MACE-MPA-0 (machine-learned potential) run on Pt₂Sn₃ (R3̄c, rhombohedral) finished: volume per atom = 23.6 Å³/atom [measured: Pt2Sn3 (P63/mmc): volume 21.08 Å³/atom (diffraction)]
r2SCAN+D3(BJ)-ATM run on Na₂HgBr₄ (Cmmm, orthorhombic), point defect V_Br (q = 0) (4-fold site), supercell size: 28 atoms, reference: pure elements finished: defect formation enthalpy ΔH_f = 2.78 eV
HSE run on (010)-oriented HgIn₂PbCl₄ surface (C2/m, monoclinic), 10.8 Å thick film finished: calculated bandgap = 2.41 eV
PET-OMat-S (machine-learned potential) run on Co4Pd8Ni3Pt (R3m) finished: elastic constant C44 = 61.11 GPa, ω_max(Γ) of the simulation cell = 269.9 cm^-1, Poisson's ratio (Voigt–Reuss–Hill average) = 0.326, longitudinal wave speed c_L in a polycrystal = 4.888 km s⁻¹, polycrystalline transverse sound velocity = 2.484 km s⁻¹, Θ_D (elastic) = 347.5 K
r2SCAN+rVV10 run on B2 CoFe (Pm3̄m, cubic), point defect Cd_Fe, substituted fraction x = 1/16 finished: substitution energy E_sub = 1.55 eV
LDA run on (112̄0)-oriented Ru₅Pt surface (P6̄m2, hexagonal), 5.4 Å thick film finished: work function φ = 4.74 eV
HSE run on LiEuPSe₄ (Ama2, orthorhombic) finished: density of electronic states g(E) within roughly 0.4 eV on either side of the Fermi level = 0.001 states/eV per atom, largest atomic spin magnetic moment = 6.962 μB
HISS run on cristobalite-type GeO₂ (P4₁2₁2, tetragonal), point defect Sb_Ge, substituted fraction x = 1/8 finished: calculated largest E_g near the Fermi energy = 2.470 eV, calculated HOMO-LUMO gap = 2.309 eV, net μ_spin per cell = 1 μB, largest atomic spin magnetic moment = 0.227 μB [measured: undoped GeO2 (rutile, P42/mnm): band gap 4.68 eV]